{"compound": "ZrNi5As", "space_group": "P4/mmm", "method": "GGA-PBEsol", "density of states within about 0.2 eV of the Fermi level [states/eV per atom]": 0.486}
{"compound": "Sr2Pt4AgSb3", "space_group": "P-4m2, No. 115", "method": "GGA-PBEsol", "remark": "doubtful", "density of states within about 0.2 eV of the Fermi level [states/eV per atom]": 0.391}
{"compound": "CuSn", "space_group": "P6/mmm, No. 191", "method": "GGA-PBEsol", "remark": "doubtful", "density of states within about 0.2 eV of the Fermi level [states/eV per atom]": 0.395}
{"compound": "PdPtSi2", "space_group": "P4mm, No. 99", "method": "r²SCAN", "density of states within about 0.2 eV of the Fermi level [states/eV per atom]": 0.180, "mean Fermi velocity [10⁵ m/s]": 7.652}
{"compound": "Mg2Sc2Li", "space_group": "I4/mmm, No. 139", "system": "+2% biaxial strain in the (100) plane", "method": "MVS", "remark": "doubtful: the average over energy may be far from the value at the Fermi level itself, and can even change the other way", "density of states within about 0.2 eV of the Fermi level [states/eV per atom]": 0.746}
{"compound": "SnSiTe3", "space_group": "P-31m, No. 162", "system": "+1.5% biaxial strain in the (0001) plane, other dimensions held", "method": "optB88-vdW", "density of states within about 0.2 eV of the Fermi level [states/eV per atom]": 0.466}
{"compound": "Hf3S4SeTe", "space_group": "P3m1", "system": "+0.8% biaxial strain in the (0001) plane", "method": "HSE06+D3(BJ)", "density of states within about 0.2 eV of the Fermi level [states/eV per atom]": 0.144}
{"compound": "Mn2Au3", "space_group": "I4/mmm", "method": "r²SCAN", "density of states within about 0.2 eV of the Fermi level [states/eV per atom]": 0.351, "spin polarisation near the Fermi level [%]": -19.08, "largest spin moment on one atom [μB]": 4.154}
{"compound": "Ca5Mg4Al", "space_group": "P4/mmm, No. 123", "method": "r²SCAN-L", "density of states within about 0.2 eV of the Fermi level [states/eV per atom]": 0.731}
{"compound": "FeIr3", "space_group": "I4/mmm", "method": "TM", "density of states within about 0.2 eV of the Fermi level [states/eV per atom]": 0.892, "mean Fermi velocity [10⁵ m/s]": 3.920, "spin polarisation near the Fermi level [%]": 9.63, "largest spin moment on one atom [μB]": 2.774}
{"compound": "LaAuCuGa2", "space_group": "P4/nmm, No. 129", "system": "-0.5% biaxial strain in the (001) plane", "method": "PBEsol+D3(BJ)", "density of states within about 0.2 eV of the Fermi level [states/eV per atom]": 0.594}
{"compound": "Cd2IrO4", "space_group": "P2/m, No. 10", "system": "on the lattice of Mn2IrO4", "method": "r²SCAN", "density of states within about 0.2 eV of the Fermi level [states/eV per atom]": 0.406, "spin polarisation near the Fermi level [%]": -90.21, "shear modulus (Hill average) [GPa]": 43.46, "Young's modulus (Hill average) [GPa]": 122.4, "largest spin moment on one atom [μB]": 0.400, "Poisson's ratio (Hill average)": 0.408}
{"compound": "La3Cu2Sn4", "space_group": "C2/m, No. 12", "system": "+2% biaxial strain in the (100) plane", "method": "HSE", "density of states within about 0.2 eV of the Fermi level [states/eV per atom]": 0.303, "energy relative to the unstrained cell [meV/atom]": 9.847, "mean in-plane stress, positive in tension [GPa]": 2.853}
{"compound": "BaRu2SiP", "space_group": "I4mm, No. 107", "method": "r²SCAN", "density of states within about 0.2 eV of the Fermi level [states/eV per atom]": 0.399}
{"compound": "TiNiSi4", "space_group": "F222", "method": "r²SCAN+rVV10", "density of states within about 0.2 eV of the Fermi level [states/eV per atom]": 0.545}
{"compound": "TiCoPtZn", "space_group": "F-43m, No. 216", "method": "GGA-PBEsol", "remark": "not the ground state", "density of states within about 0.2 eV of the Fermi level [states/eV per atom]": 0.476, "mean Fermi velocity [10⁵ m/s]": 3.235, "spin polarisation near the Fermi level [%]": 43.46, "shear modulus (Hill average) [GPa]": 57.51, "Young's modulus (Hill average) [GPa]": 157.2, "elastic constant C11 [GPa]": 227.0}
{"compound": "Cd3ZnS3Se", "space_group": "P4/mmm, No. 123", "method": "r²SCAN", "density of states within about 0.2 eV of the Fermi level [states/eV per atom]": 0.148}
{"compound": "NiPt", "space_group": "Amm2, No. 38", "system": "-0.5% uniaxial strain along [001]", "method": "MS2", "density of states within about 0.2 eV of the Fermi level [states/eV per atom]": 0.627, "spin polarisation near the Fermi level [%]": -43.24, "largest spin moment on one atom [μB]": 1.110, "experimental value": "unstrained Ni0.5Pt0.5 (alloy, Fm-3m): ordered moment 0.28 μB (for Ni, magnetic diffuse neutron scattering)"}
{"compound": "ZrCoGe", "space_group": "P6_3/mmc, No. 194", "method": "r²SCAN", "density of states within about 0.2 eV of the Fermi level [states/eV per atom]": 0.806}
{"compound": "Sc5Al3", "space_group": "P4/mmm, No. 123", "method": "TM", "density of states within about 0.2 eV of the Fermi level [states/eV per atom]": 0.814}
{"compound": "Mg2Pt3Si", "space_group": "R-3m, No. 166", "method": "GGA-PBEsol", "density of states within about 0.2 eV of the Fermi level [states/eV per atom]": 0.243}
{"compound": "full-Heusler ZrCo2Ga", "space_group": "Fm-3m", "system": "-2% biaxial strain in the (001) plane", "method": "PBEsol+SOC", "density of states within about 0.2 eV of the Fermi level [states/eV per atom]": 0.617, "largest spin moment on one atom [μB]": 0.500, "largest orbital moment on one atom, in size [μB]": 0.010}
{"compound": "TiNiAl6", "space_group": "C2/m, No. 12", "system": "at 10 GPa", "method": "r²SCAN+rVV10", "density of states within about 0.2 eV of the Fermi level [states/eV per atom]": 0.364}
{"compound": "Bi5As4Te", "space_group": "Immm, No. 71", "system": "at 3 GPa", "method": "mBEEF", "density of states within about 0.2 eV of the Fermi level [states/eV per atom]": 0.341}
{"compound": "Ga3AlN2As2", "space_group": "Pm, No. 6", "method": "LDA", "density of states within about 0.2 eV of the Fermi level [states/eV per atom]": 0.125}
{"compound": "PtZn2Si", "space_group": "P6_3/mmc, No. 194", "method": "r²SCAN", "remark": "doubtful: the k-mesh, or the interpolation on it, may be too coarse", "density of states within about 0.2 eV of the Fermi level [states/eV per atom]": 0.207}
{"compound": "In2Te5", "space_group": "C2/m", "method": "r²SCAN", "remark": "doubtful: it relaxed to a cell whose proportions differ from the given one's by over 8%", "density of states within about 0.2 eV of the Fermi level [states/eV per atom]": 0.475}
{"compound": "Nb3W5", "space_group": "Im-3m", "method": "MS-PBEl", "density of states within about 0.2 eV of the Fermi level [states/eV per atom]": 0.462}
{"compound": "BiI", "space_group": "Pm-3m, No. 221", "method": "LDA", "density of states within about 0.2 eV of the Fermi level [states/eV per atom]": 0.777, "mean Fermi velocity [10⁵ m/s]": 8.144, "energy relative to the C2/m structure [meV/atom]": 383.2}
{"compound": "B2 PdCu", "method": "AM05", "remark": "doubtful: the average over energy may be far from the value at the Fermi level itself, and can even change the other way", "density of states within about 0.2 eV of the Fermi level [states/eV per atom]": 0.976}
{"compound": "CdAsI", "space_group": "P2_1/m, No. 11", "system": "-1.5% biaxial strain in the (001) plane", "method": "rVV10", "density of states within about 0.2 eV of the Fermi level [states/eV per atom]": 0.183, "energy relative to the unstrained cell [meV/atom]": 1.936, "mean in-plane stress, positive in tension [GPa]": -0.599}
{"compound": "TiIrGe", "space_group": "P-6m2", "method": "LAK", "density of states within about 0.2 eV of the Fermi level [states/eV per atom]": 0.656, "mean Fermi velocity [10⁵ m/s]": 4.261}